Benchmark for Ba2ZnS3 (Pnma)

### Band gap
| source | value | notes |
|---|---|---|
| WC | 1.93 eV | calculated |
| mBJ | 3.10 eV | calculated |
| optPBE-vdW | 2.08 eV | calculated |
| HSE | 2.94 eV | calculated |
| HISS | 3.30 eV | calculated |
| r²SCAN | 2.37 eV | calculated |
| GW (G₀W₀@r2SCAN) | 3.19 eV | calculated |
| DD-RSH-CAM with spin-orbit coupling | 3.52 eV | calculated |
| DFT-LDA | 1.95 eV | calculated |
| GGA-PBE | 2.02 eV | calculated |
| DD-r2SCANH with spin-orbit coupling | 3.52 eV | calculated |
| GGA-PBEsol | 1.83 eV | calculated |
| vdW-DF2 | 2.06 eV | calculated |
| evGW@r2SCAN | 3.55 eV | calculated |
| lab | 3.18 eV | powder, optical absorption spectrum |

### Density
| source | value | notes |
|---|---|---|
| GGA-PBE | 4.389 g/cm³ | calculated |
| r2SCANh | 4.49 g/cm³ | calculated |
| r²SCAN | 4.49 g/cm³ | calculated |
| HSE | 4.49 g/cm³ | calculated |
| r2SCAN+rVV10 | 4.57 g/cm³ | calculated |
| lab | 4.5 g/cm³ | orthorhombic, experimental |
| lab | 4.52 g/cm³ | orthorhombic, calculated from lattice parameters |

### Volume
| source | value | notes |
|---|---|---|
| PET-OMat-S (machine-learned potential) | 27.53 Å³/atom | calculated |
| r²SCAN | 26.9 Å³/atom | calculated |
| r2SCAN+rVV10 | 26.42 Å³/atom | calculated |
| GGA-PBEsol | 25.7 Å³/atom | calculated |
| GGA-PBE | 27.48 Å³/atom | calculated |
| WC | 25.7 Å³/atom | calculated |
| PET-OMat-S+D3(BJ) (machine-learned potential) | 26.43 Å³/atom | calculated |
| r2SCANh | 26.91 Å³/atom | calculated |
| HSE | 26.88 Å³/atom | calculated |
| PET-MAD-S 1.6+D3(BJ) (machine-learned potential) | 26.31 Å³/atom | calculated |
| lab | 26.74 Å³/atom | diffraction |